Crystal & Symmetry & Case & Functional & Remark & Result & experimental value \\
\hline
LiBiO₂ & P4mm, tetragonal & - & hybrid DFT (HSE06) & - & calculated E_gap 2.30 eV & - \\
AgGaNb₂S₅ & Pm, monoclinic & - & r2SCAN+rVV10 & - & V/N 19.1 A^3/atom & - \\
Ac₂O₂Se & P3̄m1, trigonal & - & r2SCAN+rVV10 & - & heat of formation -3.39 eV atom⁻¹ & - \\
MnS & P6₃/mmc, hexagonal & transition: Néel & HSE06 fit to orders, Monte Carlo & - & Néel temperature from HSE06 energy mapping 484 K & MnS (α, Fm-3m): Néel temperature = 152 K (heat capacity) \\
VCu2Bi & Pmm2 & - & r2SCAN+rVV10 & - & heat of formation 0.02 eV atom⁻¹ & - \\
Hf₂TaC & P2₁/m, monoclinic & - & DFT (r2SCAN) & - & density 13.81 g/cm3; signed distance to the hull of all other phases (positive above) 73 meV per atom; cohesive energy 7.58 eV atom⁻¹; N(EF) 0.70 per eV per atom & - \\
Bi₂O₃ & Fdd2, orthorhombic & - & DFT (r2SCAN) & - & V/N 17.6 A^3/atom & Bi2O3 (P-421c): volume = 16.91 Å³/atom (diffraction) \\
(001)-oriented K₂Mn₇Fe₄O₂₀(OH)₂ surface & C2/m, monoclinic & - & r2SCAN+U & - & E_surf 0.79 J m⁻² & - \\
CuHfSnO5 & P1 & - & r2SCAN+rVV10 & - & density 7.83 g/cm3; signed distance to the hull of all other phases (positive above) 46 meV per atom; cohesive energy 5.90 eV atom⁻¹ & - \\
PtCrO₂ & R3̄m, rhombohedral & - & r2SCAN+U & - & heat of formation -1.65 eV atom⁻¹ & - \\
(112̄0)-oriented Rh₂Te₆O₁₅ surface & R3̄, rhombohedral & - & r2SCAN+rVV10 & perhaps lowered by a distortion & E_surf 0.92 J m⁻² & - \\
CaSc₂Si₂ & P2/c, monoclinic & - & DFT (r2SCAN) & - & density 2.82 g/cm3; signed distance to the hull of all other phases (positive above) 49 meV per atom; cohesive energy 4.59 eV atom⁻¹; N(EF) 0.58 per eV per atom & - \\
GdV & Cmcm, orthorhombic & - & DFT (r2SCAN) & - & net magnetization 3.99 Bohr magnetons per atom & - \\
ThMn₂AlGe & I4mm, tetragonal & - & DFT (r2SCAN) & - & net magnetization 0.00 Bohr magnetons per atom & - \\
PbMg2O4 & Pmma & start: r²SCAN, carriers: holes & G0W0 from r2SCAN & - & G0W0 hole effective mass along the lightest direction 1.78 m0; mh* (G0W0, heaviest direction) 18.44 m0; p-type DOS effective mass md* at the G₀W₀ level 6.45 m0; assured hole density-of-states effective mass (G0W0) 5.24 m0; hole complexity factor (G0W0) 1.8; assured Fermi surface complexity factor for holes from G0W0 1.1 & - \\
ZrSnW₂N₆ & C2/c, monoclinic & - & r2SCAN+rVV10 & - & V/N 14.7 A^3/atom & - \\